CoCu₃ (space group Pmmn) by PBEsol+DMFT (remark: not the ground state) -> largest screened d-shell local moment in the paramagnetic phase 1.112 Bohr magnetons, largest instantaneous d-shell moment m_inst 1.624 Bohr magnetons, effective mass enhancement 3.126
PbMgLa2O5 (space group Immm), on the lattice of BaMgLa2O5 by rSCAN -> calculated bandgap energy 2.02 eV
Al₂CePt₂ (space group P4/nmm) by DFT-PBEsol -> crystal density 10.58 g/cm^3, average nearest-neighbor distance 2.623 Å, length of lattice vector a 4.182 Å, c 10.49 Å, mean distance between the cerium site and the 16 closest atoms 3.278 Å
CoTi₄Zr (space group P4/mmm) by r²SCAN+rVV10 -> cell volume per atom 16.7 A^3/atom
Ag₃Co₄ (space group R3̄m), +1.5% uniaxial deformation along [112̄0], cell otherwise fixed by DFT-PBEsol -> D(E) averaged from about 0.2 eV below to about 0.2 eV above EF 0.648 states/eV per atom, spin polarisation of the electronic states near the Fermi level -53.50 %, max. atomic spin moment ms 1.761 Bohr magnetons, E(ε) − E(0) 2.573 meV atom⁻¹, uniaxial normal stress (compression negative) 4.041 GPa
CsO₃RbSn₂ (space group R3̄m), strained +2.4% in shear between [11̄00] and [0001] by DFT-r2SCAN -> electron effective mass m* 0.32 m_0
NiPd₂Si₄Zr (space group Pm), +2.25% (100) biaxial strain by MACE-MPA-0 (machine-learned potential) -> cell volume per atom 15.2 A^3/atom
Hf₂N₄Sc₃ (space group R3̄m), -0.5% strain applied along the [0001] axis by DFT-HSE06 -> cell volume per atom 12.8 A^3/atom
Be₂MgS₅Zn₂ (space group R3m) by DFT-HSE06 -> calculated minimum direct energy gap 4.016 eV
Hg₄MgS₇Zn₂ (space group Imm2) by DFT-PBEsol -> formation energy -0.52 eV/atom
CaGa (space group Pnma) by DFT-r2SCAN -> D(E) averaged from about 0.2 eV below to about 0.2 eV above EF 0.570 states/eV per atom, Hill shear modulus 28.05 GPa, Young's modulus (Voigt–Reuss–Hill average) 68.62 GPa, Poisson's ratio (Voigt–Reuss–Hill average) 0.223, polycrystalline longitudinal sound velocity 4.764 km/s, polycrystalline shear wave velocity 2.844 km/s
Se₂Zr₃ (space group I4/mmm) by r²SCAN+D3(BJ) -> D(E) averaged from about 0.2 eV below to about 0.2 eV above EF 0.319 states/eV per atom
BaSr2Ti3O9 (space group P4/mmm), +1% biaxial strain in the (100) plane by rigid-ion Morse (force field) -> E(ε) − E(0) 1.746 meV atom⁻¹, avg. in-plane stress (+ = tension) 2.241 GPa
CoCu₂Pt₂ (space group P3̄m1), +2.4% strain applied along the [0001] axis by DFT (LDA) (remark: doubtful) -> magnetocrystalline anisotropy energy (MAE, easy axis positive) -0.018 meV atom⁻¹, magnetocrystalline anisotropy energy per unit volume (positive values favor an easy axis) -0.221 MJ/m³
GaMnNbRu (space group F4̄3m), -1.5% (001) biaxial strain by PBEsol+DMFT -> largest screened d-shell local moment in the paramagnetic phase 1.166 Bohr magnetons, largest instantaneous d-shell moment m_inst 2.208 Bohr magnetons, effective mass enhancement 1.908
Mg₄O₇Zn₃ (space group R3̄m), under 2 GPa pressure by DFT-r2SCAN -> electron effective mass m* 0.36 m_0
tetragonal yttrium niobate (space group I4₁/a), +2% (001) biaxial strain by DFT-PBEsol (remark: doubtful: two programs disagree under PBEsol) -> E(ε) − E(0) 9.164 meV atom⁻¹
CoTi₄Zn₃ (space group P4/mmm) by DFT-PBEsol -> formation energy -0.25 eV/atom
Ge₄SSeTe₂ (space group C2/m) by SevenNet-0 (machine-learned potential) -> min. optical phonon freq. at Γ (imag. as negative) -116.5 1/cm
La2Ag3Pd (space group Pmm2) by DFT-r2SCAN -> formation energy -0.43 eV/atom
CuScTi (space group P6̄2m) by DFT-HSE06 (remark: doubtful: it includes the strain energy of another functional's geometry) -> formation energy -0.06 eV/atom
Ba₂CdCu₂Mg₄Zn (space group P4mm) by DFT-PBEsol -> formation energy -0.09 eV/atom
copper indium diselenide (space group C2/m) by DFT-HSE06 (remark: doubtful: it includes the strain energy of another functional's geometry) -> formation energy -0.35 eV/atom [experiment: CuInSe2 (I-42d): formation enthalpy = -200 kJ/mol]
dicalcium cuprate (space group Immm), under 20 GPa pressure by WC -> cell volume per atom 10.8 A^3/atom [experiment: Ca2CuO3 (Immm) at ambient pressure: volume = 12.56 Å³/atom (diffraction)]